Calculated properties

Calculations on Heusler MnNi2Ge with PBEsol yield a density of states N(E) averaged over approximately EF ± 0.2 eV of 0.676 states/eV per atom, a Fermi-surface average of vF of 4.025 10⁵ m/s, a spin polarization near EF of -23.74 % and a maximum local spin moment of 3.357 μ_B. Calculations on HfGe2Si3N8 in No. 5 (biaxially strained by -1% in the (001) plane) with HSE06@PBE yield a calculated Eg^dir of 3.373 eV. With PBEsol, we obtain for KNbO3 in Amm2 a longest O bond length in the first coordination shell of 1.989 Å. Calculations on ordered Ge0.3125Si0.6875 in No. 6 (biaxially strained by -1% in the (001) plane) with PBEsol yield a strain energy of 2.673 meV atom⁻¹ and a mean in-plane stress (negative in compression) of -2.076 GPa. With HSE06@PBE, we obtain for Ba2H3NO6 in No. 189 (biaxially strained by +1.2% in the (0001) plane) a calculated band gap of 4.6 eV. Calculations on Ti3Ir3Ge2Si in P3 with LDA yield a density of states N(E) averaged over approximately EF ± 0.2 eV of 0.657 states/eV per atom. Calculations on Sr2TiPbO6 in No. 225 (lattice fixed to that of Ba2TiPbO6) with PBEsol yield a mean nearest-neighbour (NN) spacing of 2.177 Å and a ⟨dNN⟩ (Sr site, 12-fold coordination) of 2.921 Å. Calculations on a 2D sheet of In6Se5S (+2% uniaxial strain along the shortest lattice vector) with PBEsol yield a calculated band gap of 1.5 eV. Calculations on MgSiAs2O8 in Amm2 (-2% uniaxial strain along [010]) with HSE06@PBE yield a calculated Eg^dir of 4.416 eV. Calculations on hcp Au in No. 194 (+1% (11-20) biaxial strain, out-of-plane dimension fixed) with SevenNet-l3i5 (machine-learned potential) yield a wavenumber of the lowest-lying optical phonon at the Brillouin zone centre (negative if imaginary) of 24.68 cm^-1. With PBE+D4, we obtain for AuCu2I3 in P3m1 an effective mass of electrons of 0.10 m_e. With PBEsol, we obtain for a 2D sheet of Ga3As3H2 an orientationally averaged effective hole mass (harmonic average) of 0.134 m_e. With PBE, we obtain for RbNaTiF6 in No. 216 (remark: without LO-TO splitting) a maximum zone-center phonon frequency (no LO-TO splitting) of 578 cm^-1. Calculations on ZnIn2TiN4 in P-6m2 with PBEsol yield a volume per atom of 13 Å^3/atom. Calculations on rutile SnO2 in P42/mnm (-2% biaxial strain in the (001) plane) with SevenNet-l3i5 (machine-learned potential) yield a volume per atom of 12 Å^3/atom. When unstrained SnO2 (P42/mnm) is measured, the volume is 11.91 Å³/atom (diffraction). Calculations on Ni4HfZrSi4 in Cmmm with PBEsol yield an enthalpy of formation of -0.9 eV atom⁻¹. With SevenNet-l3i5 (machine-learned potential), we obtain for RuCoNiSi6 in No. 156 (-2% [1-100] uniaxial strain) a strain energy of 0.818 meV atom⁻¹ and a tension-positive uniaxial stress of -1.015 GPa. With revPBE, we obtain for ordered Ba0.5Ca0.5TiO3 in No. 63 (remark: doubtful) an orientationally averaged effective hole mass (harmonic average) of 1.383 m_e. With PBEsol, we obtain for CuS in No. 131 a wavenumber of the lowest-lying optical phonon at the Brillouin zone centre (negative if imaginary) of 124.5 cm^-1. Calculations on a sheet of C (-1% uniaxial strain in its plane, at right angles to a shortest lattice vector) with AIREBO (force field) yield a wavenumber of the lowest-lying optical phonon at the Brillouin zone centre (negative if imaginary) of 516.2 cm^-1. With SevenNet-0 (machine-learned potential), we obtain for WRe7 in No. 47 (+3% [100] uniaxial strain) a volume per atom of 15 Å^3/atom. With GLLB-SC, we obtain for SnSi2C3 in No. 186 an orientationally averaged effective hole mass (harmonic average) of 0.483 m_e. With SCAN, we obtain for matlockite (PbFCl) (at 4 GPa) a calculated band gap of 3.8 eV. Experiment gives PbFCl (P4/nmm) at ambient pressure an optical gap of 4.59 eV (single crystal, transmission edge). With PBEsol, we obtain for TaSi4C3Ge2 in No. 156 (at 0.5 GPa) a calculated band gap of 0.0 eV.